How well do first-principles methods describe B2 GdAu?

Volume: calculated: SevenNet-0 (machine-learned potential) 24.25 Å³/atom; DFT-PBE 24.25 Å³/atom; DFT (LDA) 22.3 Å³/atom; DFT-r2SCAN 23.71 Å³/atom | lab: 23.35 Å³/atom (diffraction); 23.19 Å³/atom (diffraction)
Lattice constant a: calculated: DFT (LDA) 3.546 Å | lab: 3.601 Å (CsCl type, 298 K); 3.593 Å (diffraction)